crystal  space group  functional  calculated largest gap near E$_{F}$ [eV]  calculated energy gap between occupied and unoccupied states [eV]  experimental value
orthorhombic In$_{5}$P$_{2}$As$_{3}$  Imm2  hybrid DFT (HSE06)  0.444  0.444  In5P2As3 (alloy, F-43m): band gap = 0.79 eV (film, 77 K, photoluminescence)
GeSi5  P3m1  HSE06@PBE  1.121  1.121  -